DFT results

tetragonal PdCa2Na7 (No. 129) / r2SCAN meta-GGA / volume 34.3 Å³/atom
ScP (F-43m) / HSE06+D3 / E_f -1.06 eV/atom; vs experimental value: ScP (Fm-3m): formation enthalpy = -1.78 eV/atom (298 K, Knudsen effusion at 1767-2209 K)